First-principles data

| crystal | space group | system | theory | remark | heat of formation [eV atom⁻¹] | measured |
|---|---|---|---|---|---|---|
| GdAuGe3 | Cmmm | - | PBE+U | - | -0.33 | - |
| Co4O9V2 | P-3c1, no. 165 | - | PBE+U | - | -1.78 | - |
| FeLaO3 | R-3c, no. 167 | - | r2SCAN+rVV10 | doubtful: it includes the strain energy of another functional's geometry | -2.80 | FeLaO3 (Pnma): formation enthalpy = -1374 kJ/mol (298 K) |
| RuNiAl2 | P4/mmm | - | vdW-DF-cx | - | -0.70 | - |
| Hf2LaNaO6 | Amm2, no. 38 | started as Amm2 | SevenNet-l3i5 (machine-learned potential) | - | -3.26 | - |
| AgCl6Cs2Y | P4/mmm, no. 123 | - | PET-MAD-S 1.6 (machine-learned potential) | - | -2.13 | - |
| GaInS2 | P3m1, no. 156 | - | SCAN | doubtful: it includes the strain energy of another functional's geometry | -0.71 | - |
| S8SnTiZr2 | P2/m, no. 10 | - | rSCAN | doubtful: it includes the strain energy of another functional's geometry | -1.37 | - |
| B6Fe4La3Ru4 | Fmm2, no. 42 | - | SevenNet-0 (machine-learned potential) | - | -0.42 | - |
| Al2BP3 | C222, no. 21 | - | PET-OMAD-S (machine-learned potential) | - | -0.36 | - |
| Cr2MnNa2O7 | P-42_1m, no. 113 | - | PBE+U | - | -1.91 | - |
| Ge3HfN8SiSn | Pm, no. 6 | - | PET-OMat-S (machine-learned potential) | - | -0.37 | - |
| LuNbO4 | P-4m2, no. 115 | - | SCAN | - | -3.29 | - |
| O6PbSiSn | P2, no. 3 | - | GGA-PBE | doubtful: it includes the strain energy of another functional's geometry | -1.46 | - |
| PtS4Zr | P-3m1, no. 164 | - | rev-vdW-DF2 | - | -1.09 | - |
| CoNi | Fd-3m, no. 227 | - | DFT-LDA | doubtful: it includes the strain energy of another functional's geometry | 0.01 | - |
| ZrGe | Pnma | - | DFT-LDA | doubtful: it includes the strain energy of another functional's geometry | -0.92 | - |
| CdCl2 | - | 2D sheet | GGA-PBE | - | -1.13 | - |
| Hf3S8Sn | - | 2D sheet | GGA-PBE | - | -1.24 | - |
| CsCl-type IK | - | - | r²SCAN | - | -1.78 | IK (NaCl type, Fm-3m): formation enthalpy = -78.3 kcal/mol (298 K) |
| AuCo5Sn2 | Amm2, no. 38 | - | GGA-PBEsol | - | 0.11 | - |
| rock-salt CsH | - | - | PET-OMat-S (machine-learned potential) | - | -0.18 | formation enthalpy = -12 kcal/mol (298 K) |
| KYCu2O4 | Amm2 | - | TPSS | doubtful: it includes the strain energy of another functional's geometry | -1.49 | - |
| Al3O6Sc | R32, no. 155 | R32 order with 38% unlike pairs | GGA-PBEsol | - | -3.22 | - |